## tetragonal ZnAgTb$_{2}$ (No. 123), (103) face
r²SCAN+rVV10 results
surface energy γ: 1.4 J/m^2

## Er4Sb3Se (I4/mmm), (100) surface
DFT (r2SCAN) results
remark: on (100), next to Er and Sb
r2SCAN E$_{act}$ for H$_{2}$_ads dissociation: 1.52 eV
r2SCAN activation energy for H$_{2}$ dissociation from the gas phase: 1.307 eV
E$_{TS}$(H$_{2}$ dissociation, r²SCAN): 1.31 eV

## monoclinic ZnBa$_{2}$Si$_{2}$O$_{7}$ (No. 15)
DFT (r2SCAN) results
atomic volume: 15 A^3/atom
experiment: volume = 14.81 Å³/atom (293 K, diffraction)

## monoclinic ordered CdGeAs$_{0.5}$P$_{1.5}$ (No. 5), Sn incorporated on the As sublattice ($\mathrm{Sn_{As}}$)
the study of a defect in HSE06 (with r²SCAN's lattice and size correction) results
donor level below the CBM (HSE06): 1.24 eV
HSE06 acceptor ionisation energy of the defect, measured from the top of the valence band: 0.72 eV
deepest defect level from the nearest band edge (HSE06): 0.61 eV